{"compound": "Ni7Au2", "space_group": "P-62m", "method": "EAM (force field)", "atomic volume [Å³/atom]": 12.6}
{"compound": "ScYO₃", "space_group": "R3̄", "method": "GGA-PBEsol", "atomic volume [Å³/atom]": 14.1}
{"compound": "SrPdSn2", "space_group": "Cmcm", "method": "GGA-PBEsol", "atomic volume [Å³/atom]": 25.6}
{"compound": "Ba₂NbIrO₆", "space_group": "Fm3̄m", "method": "GGA-PBEsol", "atomic volume [Å³/atom]": 13.1}
{"compound": "CsHgBr₃", "space_group": "Pm3̄m", "method": "optB88-vdW", "atomic volume [Å³/atom]": 35.3, "experimental value": "volume = 38.42 Å³/atom (diffraction)"}
{"compound": "ZrPt₂S₃Se₃", "space_group": "P3m1", "method": "r2SCAN+D3(BJ)", "atomic volume [Å³/atom]": 21.0}
{"compound": "YTaO₄ (yttrium tantalate)", "space_group": "P4̄m2", "system": "under 7.5 GPa pressure", "method": "GGA-PBEsol", "atomic volume [Å³/atom]": 10.8, "experimental value": "YTaO4 (P2/c) at ambient pressure: volume = 12.25 Å³/atom (diffraction)"}
{"compound": "Sc₂CoGa", "space_group": "P4/mmm", "method": "MS-B86bl", "atomic volume [Å³/atom]": 17.6}
{"compound": "Lu₂Br₅", "space_group": "P2₁/m", "system": "uniaxially strained by -3% along [010]", "method": "rVV10", "atomic volume [Å³/atom]": 28.3}
{"compound": "α-strontium aluminate", "system": "ε_biax = -0.5% in the (100) plane", "method": "rigid-ion Morse (force field)", "atomic volume [Å³/atom]": 13.2, "experimental value": "unstrained SrAl2O4 (P21): volume = 13.71 Å³/atom (diffraction)"}
{"compound": "C₆H₉BrN₂Se₂", "space_group": "C2/c", "method": "MACE-MPA-0+D3(BJ) (machine-learned potential)", "atomic volume [Å³/atom]": 12.8}
{"compound": "C₈H₇BrO₂", "space_group": "P1̄", "method": "rVV10", "atomic volume [Å³/atom]": 10.4, "experimental value": "volume = 10.70 Å³/atom (173 K, diffraction)"}
{"compound": "AuCoCl₃", "space_group": "Cmc2₁", "method": "r2SCAN+D3(BJ)", "atomic volume [Å³/atom]": 22.8}
{"compound": "C10H12As2O4", "space_group": "P-1", "method": "rVV10", "atomic volume [Å³/atom]": 10.7}
{"compound": "Zr₄CrN₅", "space_group": "R3̄m", "method": "BEEF-vdW", "atomic volume [Å³/atom]": 11.5}
{"compound": "HfSi₅N₈", "space_group": "I4̄", "method": "PET-OMAD-S (machine-learned potential)", "atomic volume [Å³/atom]": 10.5}